| Formula | Symmetry | Case | Functional | Remark | Result | measured |
|---|---|---|---|---|---|---|
| rhombohedral ordered Mg0.8Zn0.2Se | #160 | under 1.5 GPa | r2SCAN meta-GGA | without LO-TO splitting | highest phonon wavenumber at q = 0 (without LO–TO splitting) 346 cm⁻¹ | - |
| cubic RuPtGaAl | #216 | - | vdW-DF | - | lowest zone-centre optic mode frequency (negative when imaginary) 136.6 cm⁻¹ | - |
| hexagonal zinc metatitanate | - | +2.4% equibiaxial strain in (0001) | LDA+U | - | average volume per atom 10.4 Å³ per atom | - |
| germanium-II | - | - | r2SCAN meta-GGA | - | density of states within about 0.4 eV of the Fermi energy 0.394 states/eV per atom; highest Γ-point phonon frequency of the simulation cell 201.3 cm⁻¹ | - |
| Rb2NaTa3O9 | P-3m1 | - | HISS+SOC | - | calculated E_g (direct) 4.524 eV | - |
| tetragonal Cu2PtIn | #139 | lattice parameters set to Rh2PtIn values | DFT (PBEsol) | doubtful | bare c-axis plasma frequency ω_p,c 7.699 eV | - |
| monoclinic TiRhCu | #15 | - | r2SCAN meta-GGA | without LO-TO splitting | highest phonon wavenumber at q = 0 (without LO–TO splitting) 285 cm⁻¹ | - |
| hexagonal VWSe2Te2 | #187 | - | r²SCAN+rVV10+SOC | - | net spin moment 0.17 μB per atom | - |
| tetragonal diiron arsenide | #129 | - | r²SCAN+SOC | - | calculated band gap 0.00 eV | band gap = 0 eV (metallic, no gap) |
| ZnHfN2 | P3m1 | +3% uniaxial strain along [0001] | HSE06 hybrid DFT | - | calculated band gap 2.82 eV | - |
| tetragonal Zn2InPN4 | #82 | lattice parameters set to Zn2GaPN4 values | HSEsol | - | calculated band gap 3.38 eV | - |
| HfPt3S8 | P-3m1 | - | HSE06+D3(BJ) | - | lowest zone-centre optic mode frequency (negative when imaginary) 28.72 cm⁻¹ | - |
| B3N2P | I-4m2 | - | PET-OMat-S (machine-learned potential) | without LO-TO splitting | highest phonon wavenumber at q = 0 (without LO–TO splitting) 969 cm⁻¹ | - |
| tetragonal Ga2SiSe | #122 | under biaxial strain of +1% in the (100) plane, other dimensions fixed | r2SCAN meta-GGA | - | mean NN distance 2.443 angstrom; minimum first-shell coordination distance d_min of Si 2.398 angstrom; longest Si bond length in the first coordination shell 2.399 angstrom | - |
| orthorhombic In4NSb3 | #38 | - | HSE06 hybrid DFT | - | average volume per atom 29.2 Å³ per atom | - |
| hexagonal AuIrO2 | #194 | - | N12 | - | Debye temperature from elastic constants 271.2 K | - |
| tetragonal Ti3Mo2Rh | #123 | - | DFT (PBEsol) | without LO-TO splitting | highest phonon wavenumber at q = 0 (without LO–TO splitting) 299 cm⁻¹ | - |
| trigonal AlPbP | #156 | - | WC | doubtful: it includes the strain energy of another functional's geometry | E_f -0.17 eV per atom | - |
| monoclinic Rb2TlCO3F | #11 | - | HSE06 hybrid DFT | - | average volume per atom 19.9 Å³ per atom | - |
| W3Mo3Ru2 | P-4m2 | - | DFT (PBEsol) | - | compression modulus 299 GPa | - |
| orthorhombic zirconium monogermanide | #63 | +3% equibiaxial strain in (001) | HSE06 hybrid DFT | - | calculated band gap 0.00 eV | unstrained ZrGe (Pnma): band gap = 0 eV (metallic, no gap) |
| rhombohedral GeSi6C | #160 | under uniaxial strain of +2.4% in the [1-100] direction, other dimensions fixed | DFT (PBEsol) | - | density of states within about 0.2 eV of the Fermi energy 0.054 states/eV per atom; energy relative to the unstrained structure 5.462 meV per atom; σ (uniaxial, tension positive) 3.990 GPa | - |
| Ba2LaFeO6 | Fm-3m | - | LC-ωPBE | not the ground state | calculated band gap 7.62 eV | - |
| HfAgCuIn | F-43m | - | DFT (PBEsol) | - | density of states within about 0.2 eV of the Fermi energy 0.341 states/eV per atom; average v_F 7.116 10⁵ m/s; Hill-averaged shear modulus G_H 37.48 GPa; VRH-averaged elastic modulus E 102.6 GPa; elastic modulus C11 150.5 GPa; elastic modulus C12 119.8 GPa | - |
| tetragonal Ba2HfS2Se2 | #139 | +1.2% equibiaxial strain in (001) | SG4 | - | lowest zone-centre optic mode frequency (negative when imaginary) 52.83 cm⁻¹ | - |
| orthorhombic HfSn2 | #63 | - | r2SCAN meta-GGA | - | lowest zone-centre optic mode frequency (negative when imaginary) 57.68 cm⁻¹ | - |
| rhombohedral FrRb2Ag3As2 | #166 | - | r2SCAN meta-GGA | - | lowest zone-centre optic mode frequency (negative when imaginary) 42.08 cm⁻¹ | - |
| triclinic Ge3Se5O | #1 | - | SevenNet-0 (machine-learned potential) | - | compression modulus 25 GPa | - |
| monoclinic KZrPO5 | #15 | - | r2SCAN meta-GGA | - | density 3.648 g/cc; mean NN distance 1.772 angstrom; a-axis length 7.025 angstrom; b 9.203 angstrom; unit-cell parameter c 7.554 angstrom; conventional-cell β 115.9 degrees | - |
| monoclinic BeCdHgSe3 | #8 | - | HISS | - | calculated E_g (direct) 1.800 eV | - |
| trigonal VSSe | #156 | - | r²SCAN+D3(BJ) | - | density 4.757 g/cc; mean NN distance 2.408 angstrom; a-axis length 3.247 angstrom; unit-cell parameter c 24.78 angstrom; mean V-site bond distance (CN = 6) 2.420 angstrom | - |
| CdZn3SeTe3 | R3m | - | DFT-LDA | - | calculated band gap 0.62 eV | - |